RPBE predicts that zincblende cadmium selenide ((001) biaxial strain, ε = +0.5%) has an atomic volume of 31.2 Å³/atom. As measured, unstrained CdSe (P63mc) has a volume of 28.05 Å³/atom (diffraction).
PET-OMat-S (machine-learned potential) gives Zr₂CN in P3̄m1 an atomic volume of 12.6 Å³/atom.
DFT (PBEsol) predicts that 3R-LaCuO₂ has an atomic volume of 17.7 Å³/atom. When it is measured, the volume is 18.10 Å³/atom (diffraction).
DFT (PBEsol) predicts that NiSi2 in Fm-3m (-0.75% uniaxial strain along [001]) has a D_calc of 4.880 g cm⁻³, an average nearest-neighbor distance of 2.333 Å, a shortest Si–neighbor distance in the first coordination shell of 2.333 Å, a maximum first-shell bond length around silicon of 2.333 Å and a mean lateral strain ε_lat of 0.323 %. In experiments on unstrained NiSi2 (cubic, Fm-3m), the density is 4.89 g/cm³.
DFT-LDA gives NbIr₃ in Pm3̄m a near-Fermi-level density of states (DOS, window half-width ≈ 0.2 eV) of 0.390 states/eV per atom, a mean carrier speed at the Fermi energy of 6.249 10⁵ m/s, a modulus of rigidity (Hill average) of 230.2 GPa, an E_VRH of 570.6 GPa, an elastic stiffness c11 of 595.8 GPa and an elastic stiffness c12 of 249.1 GPa.
r2SCAN meta-GGA predicts that rutile osmium dioxide ((001) biaxial strain, ε = +3%) has a (ρλ)_c of 16.95 10⁻¹⁶ Ω m², an energy difference ΔE with respect to the unstrained lattice of 26.89 meV per atom and a ⟨σ_∥⟩ (tension positive) of 13.07 GPa.
DFT-LDA predicts that cubic cadmium sulfide in F4̄3m (remark: without LO-TO splitting) has a highest Γ-point phonon frequency of 246 cm^-1. Experiment gives CdS (F-43m) a highest zone-centre phonon of 246 cm⁻¹ (film, 4.1 nm, 100 K, in situ resonant Raman).
PBEsol+D3 predicts that cubic calcium fluoride has a softest optical mode frequency at q = 0 (negative if unstable) of 255.8 cm^-1.